Calculated properties

Within DFT-r2SCAN, Co$_{2}$CeSi$_{2}$ in I4/mmm, No. 139 (NM calculation) is found to have a V/N of 14.9 Å3/atom. When Co2CeSi2 (I4/mmm) is measured, the volume is 15.34 Å³/atom (diffraction). Within r2SCAN+rVV10, VHg$_{10}$Tl$_{3}$K$_{6}$S$_{20}$ in C2, No. 5 is found to have a shear modulus μ of 11 GPa and a Young's modulus E of 29 GPa. Within DFT-r2SCAN, Zr$_{3}$Si$_{2}$As$_{4}$ in Pmm2, No. 25 is found to have a shear modulus μ of 72 GPa and a Young's modulus E of 181 GPa. C in an interstitial position in Ni$_{16}$Nb$_{6}$Ge$_{3}$As$_{4}$ in I4/mmm, No. 139 was studied in DFT-r2SCAN, where its binding energy of a single interstitial C atom equals 2.60 eV and its partial atomic volume of a single added C atom equals 1.2 Å³. Gd$_{3}$KS$_{4}$F$_{2}$ in P-3m1, No. 164 was studied in DFT-HSE06, where its calculated direct band gap equals 3.74 eV and its calculated band-gap energy (incl. SOC) equals 2.95 eV. Within r2SCAN+rVV10, the (001) surface plane of Rh$_{4}$RbGe$_{3}$ in P4/mmm, No. 123 is found to have a γ$_{surf}$ of 0.53 J/m^2. The (0001) surface plane of Bi$_{2}$Ge$_{2}$S$_{5}$ in P-3m1, No. 164 was studied in r2SCAN+rVV10, where its IP equals 5.90 eV. Within r2SCANh, Al$_{11}$Cu$_{6}$Ag$_{6}$TlS$_{24}$ in P1, No. 1 is found to have a calculated electronic band gap of 0.99 eV.